Task: estimate the mBJ result for ordered Mg0.4Cd0.6S0.8Se0.2 (Imm2) (-0.75% isotropic strain within the (001) plane).
Answer: calculated lowest direct band-gap energy E_dir 2.943 eV

Q: What does optB88-vdW give for Ag2MgGeSeTe3 (Cm) (remark: doubtful: the gap is so narrow that the bands may be crossed or inverted)?
A: The calculated lowest direct band-gap energy E_dir is 0.138 eV.

Task: estimate the rev-vdW-DF2 result for Sr4PbSe5 (I4/m).
Answer: calculated lowest direct band-gap energy E_dir 2.213 eV

Task: estimate the HSE06 hybrid DFT result for ScGaAlN3 (I4mm) (+4.5% biaxial strain in the (110) plane, other dimensions held).
Answer: calculated lowest direct band-gap energy E_dir 2.083 eV, total energy per atom referenced to zero strain 56.34 meV/atom and average in-plane stress (σxx + σyy)/2 (tensile > 0) 17.84 GPa

Task: estimate the WC result for InAl2PAs2 (I-4m2) (P = 2 GPa).
Answer: calculated lowest direct band-gap energy E_dir 1.213 eV

Q: What does B1WC give for ordered Ge0.125Si0.875 (P-43m) (under uniaxial strain of +2.4% in the [111] direction)?
A: The calculated lowest direct band-gap energy E_dir is 0.962 eV.

Task: estimate the N12-SX result for Ge (P43212).
Answer: calculated lowest direct band-gap energy E_dir 0.987 eV

Q: What does HSE06 hybrid DFT give for ordered AuGa0.5Al0.5Se2 (I-42m)?
A: The calculated lowest direct band-gap energy E_dir is 0.391 eV and the hole effective mass mh* harmonically averaged over directions is 0.135 m₀.

Q: What does r2SCAN meta-GGA give for SrMg3SnN4 (Cm) (+2.25% biaxial strain in the (001) plane)?
A: The calculated lowest direct band-gap energy E_dir is 1.450 eV.

Task: estimate the DFT (PBEsol) result for cubic cadmium telluride (under uniaxial strain of +1.6% in the [110] direction, other dimensions fixed).
Answer: calculated lowest direct band-gap energy E_dir 0.566 eV
When unstrained CdTe (F-43m) is measured, the band gap is 1.45 eV (298 K).

Task: estimate the rSCAN result for ordered Hf0.75Ti0.25RhP (P-43m).
Answer: calculated lowest direct band-gap energy E_dir 1.324 eV

Q: What does r2SCAN meta-GGA give for ordered Mg0.4Cd0.4Hg0.2Se0.2Te0.8 (Cm) (-1% isotropic strain within the (010) plane)?
A: The calculated lowest direct band-gap energy E_dir is 1.229 eV.

Q: What does DD-PBE0 give for Ca2AsF (Pmmn) (on the lattice of Ca2PF)?
A: The calculated lowest direct band-gap energy E_dir is 1.893 eV.

Task: estimate the HISS result for ordered Zr0.5Ti0.5Se2 (C2/m).
Answer: calculated lowest direct band-gap energy E_dir 0.799 eV

Q: What does DD-RSH-CAM give for Na2LaTlI6 (R3)?
A: The calculated lowest direct band-gap energy E_dir is 4.934 eV.

Task: estimate the HSE06 hybrid DFT result for BaTiAs2O8 (C2/m).
Answer: calculated lowest direct band-gap energy E_dir 4.375 eV

Task: estimate the HISS result for TiSnPt2Se8 (P2/m).
Answer: calculated lowest direct band-gap energy E_dir 1.067 eV

Q: What does TM give for LuIrF6 (R-3)?
A: The calculated lowest direct band-gap energy E_dir is 2.585 eV.

Q: What does r2SCAN meta-GGA give for ordered Cd0.2Hg0.4Zn0.4Se (I-4m2) (+2% isotropic strain within the (001) plane)?
A: The calculated lowest direct band-gap energy E_dir is 0.465 eV.

Q: What does B3PW91 give for SrMg5As4 (P-3m1)?
A: The calculated lowest direct band-gap energy E_dir is 2.310 eV.

Q: What does optB88-vdW give for double perovskite NaLa2TaO6 (under uniaxial strain of +1% in the [100] direction)?
A: The calculated lowest direct band-gap energy E_dir is 4.127 eV.

Q: What does HSE06 hybrid DFT give for ordered Hg0.25Zn0.75Se0.5Te0.5 (P3m1) (under uniaxial strain of +1.5% in the [11-20] direction)?
A: The calculated lowest direct band-gap energy E_dir is 0.514 eV.

Q: What does HSE06 hybrid DFT give for Li2ZrF6 (P-31m)?
A: The calculated lowest direct band-gap energy E_dir is 9.232 eV.

Q: What does r²SCANh give for CuHg2GaSe4 (I-42m)?
A: The calculated lowest direct band-gap energy E_dir is 0.454 eV.

Task: estimate the DFT (PBEsol) result for Ga2AlB2P5 (R3m).
Answer: calculated lowest direct band-gap energy E_dir 0.727 eV

Task: estimate the DD-r²SCANH result for Sc2InYN4 (P2/m).
Answer: calculated lowest direct band-gap energy E_dir 1.946 eV

Q: What does DFT-LDA give for ordered Mg0.2Zn0.8Se (I-4m2) (fixed MgZn4S5 cell)?
A: The calculated lowest direct band-gap energy E_dir is 2.087 eV.

Task: estimate the PBE0-1/3 result for Li2PbSSe2 (Cmc21).
Answer: calculated lowest direct band-gap energy E_dir 3.136 eV, polycrystalline shear modulus in the Voigt-Reuss-Hill approximation 12.62 GPa, E_Hill 32.99 GPa, Poisson's ratio (Hill) 0.307, longitudinal acoustic velocity (polycrystalline average) 3.170 km s⁻¹ and shear sound speed (polycrystalline) 1.673 km s⁻¹

Q: What does HSE06 hybrid DFT give for LiTiPdGa (F-43m)?
A: The calculated lowest direct band-gap energy E_dir is 1.672 eV and the hole effective mass mh* harmonically averaged over directions is 0.825 m₀.

Task: estimate the vdW-DF-cx result for strontium telluride (P63/mmc).
Answer: calculated lowest direct band-gap energy E_dir 2.124 eV
As measured, SrTe (Fm-3m) has a smallest direct gap of 3.6 eV (optical spectroscopy).

Q: What does DD-r²SCANH give for CaSnTe2 (R-3m)?
A: The calculated lowest direct band-gap energy E_dir is 1.674 eV.

Q: What does DFT-LDA give for NaBiHf2O6 (R3) (under uniaxial strain of +3% in the [11-20] direction)?
A: The calculated lowest direct band-gap energy E_dir is 3.250 eV.